Formula; Space group; Case; Functional; Remark; Bulk modulus K [GPa]; observed
Ti2HfCN2; P3m1; -; SevenNet-l3i5 (machine-learned potential); -; 261; -
VMn5Co4; P4/mmm; -; PET-OMat-S (machine-learned potential); -; 171; -
GaYN2; P-6m2; -; GGA-PBEsol; -; 140; -
CdHg2Zn5Te8; Pm; -; PET-OMat-S (machine-learned potential); -; 38; -
ordered Nb0.5Ta0.5C; P4/mmm; -; PET-OMat-S (machine-learned potential); -; 300; -
indium antimonide-I; -; -; GGA-PBE; -; 37; bulk modulus 46.6 GPa (300 K, from measured elastic constants)
GeSSe; P3m1; -; LDA; -; 40; -
Sn2GeSiO8; Pmmm; -; BLYP; -; 156; -
Zn2WGeO6; R3; -; PET-OMAD-S (machine-learned potential); -; 106; -
ordered Sn0.25Ge0.375Si0.375; P3m1; -; GGA-PBEsol; -; 65; -
ZrTaSi2; Pmc21; -; PET-OMat-S (machine-learned potential); -; 167; -
MgCoO2; Pmc2_1; -; rigid-ion Morse (force field); not the ground state; 117; -
MgScSe2I; I-4m2; -; PET-MAD-S 1.6+D3(BJ) (machine-learned potential); -; 45; -
Cu4VO4; I-4; -; PET-OMat-S (machine-learned potential); -; 106; -
CdHgZn2Te4; R3m; -; Stillinger-Weber (force field); -; 48; -
ordered PbSe0.5Te0.5; R-3m; -; SevenNet-0 (machine-learned potential); -; 42; -
ScCr2; P6_3/mmc; -; GGA-PBEsol; -; 161; -
MnCo3; Pmmm; -; MEAM (force field); -; 187; -
ScTiN2; P4/mmm; -; GGA-PBEsol; -; 254; -
PdRuGeSi; Pmn2_1; -; PET-OMat-S (machine-learned potential); -; 168; -
fluorite-type cobalt disilicide; -; -; GGA-PBEsol; -; 194; CoSi2 (Fm-3m): bulk modulus 158 GPa (298 K, 660 A film on Si(100), from fitted C11 and C12, Brillouin scattering)
Mg3CdZn4O8; Pm; -; SevenNet-0 (machine-learned potential); -; 120; -
Cs2SnPbCl6; P4/mmm; -; LDA; -; 30; -
V2WC3; P-62c; -; PET-OMAD-S (machine-learned potential); -; 309; -
tetragonal zirconia; -; -; WC; -; 204; ZrO2 (ZrO2 type, 7-coordinated, P21/c): bulk modulus 210 GPa
Hf2N2Se; P-3m1; on the lattice of Hf2N2S; r²SCAN; -; 212; -
Sr3BAsO3; P6_3/mmc; -; GGA-PBE; -; 54; -
LiZrNbAu; Pmm2; -; GGA-PBE; -; 107; -
Fe2CoPt5; P4/mmm; -; PET-OMat-S (machine-learned potential); -; 174; -
body-centered tetragonal zinc oxide; -; -; PET-OMat-S (machine-learned potential); -; 120; ZnO (P63mc): bulk modulus 143.6 GPa (ultrasonics)
Sc2InN3; P-3m1; -; GGA-PBEsol; -; 202; -
hcp aluminum; -; -; GGA-PBEsol; -; 80; Al (Fm-3m): bulk modulus 70 GPa (typical value)